According to MACE-MPA-0 (machine-learned potential), Ca3Cu3SbPAs (No. 174) (remark: without LO-TO splitting) has a highest phonon wavenumber at q = 0 (without LO–TO splitting) of 254 cm⁻¹. At the r2SCAN level, B2NAs (P-3m1) (on the lattice of B2NP) shows a mean density of states in a window of roughly ±0.2 eV centred on EF of 0.226 states/eV per atom. At the PET-MAD-S 1.6 (machine-learned potential) level, HfTi3Si4 (No. 6) (-4.5% biaxial strain parallel to (001), zero out-of-plane strain) shows an energy relative to the unstrained structure of 75.34 meV/atom and a mean in-plane stress (negative in compression) of -19.42 GPa. At the HSE06@PBE level, AgAlSeTe (Cc) (-3.6% biaxial strain in the (001) plane) shows a calculated minimum direct band gap of 2.000 eV. At the mBJ level, ZnSe2O5 (No. 15) shows a calculated energy gap of 4.10 eV. At the PBE level, GeS (No. 160) (+0.75% biaxial strain parallel to (0001)) shows an energy relative to the unstrained structure of 0.742 meV/atom and a mean in-plane stress (negative in compression) of 0.750 GPa. At the PBEsol level, Ta2O5 (No. 25) shows a unit cell dimension a of 3.827 angstrom, a lattice constant b of 7.306 angstrom, a lattice parameter c of 6.183 angstrom, a density of 8.489 g/cm³, a mean nearest-neighbour distance of 1.930 angstrom and a shortest interatomic distance involving Ta of 1.915 angstrom. As measured, Ta2O5 (phase not stated) has a density of 8.2 g/cm³ (printed as specific gravity). At the PBE level, Ga3B3N5As (Cm) (+2.4% uniaxial strain along [100]) shows a calculated energy gap of 0.26 eV. According to PBEsol, WMoO6 (No. 63) (100% unlike-species pairs, Cmcm ordering) has an E_form of -2.08 eV atom⁻¹. At the PET-OMat-S (machine-learned potential) level, Mg2ZrVS6 (No. 146) shows a K0 of 71 GPa. At the AM05 level, RuB2 (Pmmn) shows a calculated energy gap of 0.00 eV. As measured, RuB2 (Pmmn) has a band gap of 0 eV (a metal, no gap). At the LDA level, gray tin (Sn) (+1% biaxial strain parallel to (001), zero out-of-plane strain) shows a mean density of states in a window of roughly ±0.2 eV centred on EF of 0.088 states/eV per atom.